1. Fe2PdMn (space group P3m1), +1% equibiaxial strain in (0001): SevenNet-l3i5 (machine-learned potential) (remark: not the ground state) atomic volume 11.9 Å3/atom
2. Pb4SnS4Te (space group R3m): PET-OMat-S (machine-learned potential) atomic volume 28.2 Å3/atom
3. MgS2 (space group C2/m): PBEsol atomic volume 20.2 Å3/atom
4. PdNi3Ge2Si2 (space group Pm), +3% uniaxial strain parallel to [001]: MACE-MPA-0 (machine-learned potential) atomic volume 13.6 Å3/atom
5. La2FeAlO6 (space group P4/mmm), at a pressure of 20 GPa: PBEsol atomic volume 10.0 Å3/atom
6. HfMo2N3 (space group P6_3/mmc): PBE atomic volume 10.7 Å3/atom
7. ScHO2 (space group Cmc2_1), at a pressure of 6 GPa: r2SCAN+D3(BJ) atomic volume 9.8 Å3/atom
8. orthorhombic perovskite BaZrS3, +3% equibiaxial strain in (100): r2SCAN atomic volume 25.4 Å3/atom
9. Ba3ZrSn2O9 (space group P4/mmm), at a pressure of 2 GPa: rigid-ion Morse (force field) atomic volume 14.1 Å3/atom
10. SrIr2 (space group Fd-3m): PBE atomic volume 19.3 Å3/atom
11. ordered GeS0.2Se0.8 (space group Immm): PET-MAD-S 1.6 (machine-learned potential) atomic volume 21.9 Å3/atom
12. Pb2HgS3 (space group P-3m1): PET-MAD-S 1.6 (machine-learned potential) atomic volume 24.8 Å3/atom
13. ordered GeS1.25Te0.25Se0.5 (space group Cm): PET-OMat-S (machine-learned potential) atomic volume 22.1 Å3/atom
14. ordered HgS0.8Te0.2 (space group I-4m2): MACE-MPA-0 (machine-learned potential) atomic volume 29.0 Å3/atom
15. SrVF6 (space group Cmme): PBE+U atomic volume 13.0 Å3/atom
16. SnSi3CGe3 (space group Cm), +0.5% equibiaxial strain in (100): GFN1-xTB (tight binding) atomic volume 20.7 Å3/atom
17. Pb3HfSn2O9 (space group Cmmm): MACE-MPA-0 (machine-learned potential) atomic volume 14.1 Å3/atom
18. ordered In0.75Al0.25N (space group Cm): PBEsol atomic volume 14.1 Å3/atom
19. In4P3N (space group P-43m): PET-OMAD-S (machine-learned potential) atomic volume 22.6 Å3/atom
20. perovskite SrCoO3, -0.8% equibiaxial strain in (001): PET-OMat-S (machine-learned potential) atomic volume 11.5 Å3/atom; vs measured: unstrained SrCoO3 (Pm-3m): volume = 11.23 Å³/atom (diffraction)
21. ordered Si0.5Sn0.5 (space group Cm): r2SCAN atomic volume 26.9 Å3/atom
22. Bi5SbSe2Te7 (space group P3m1), +1% equibiaxial strain in (0001): rVV10 atomic volume 34.6 Å3/atom
23. ordered Sn0.25Ge0.25Si0.5O2 (space group Pm), +0.8% uniaxial strain parallel to [001]: r2SCAN atomic volume 9.2 Å3/atom
24. ordered MgS0.6Se0.4 (space group R3m): PBE atomic volume 24.5 Å3/atom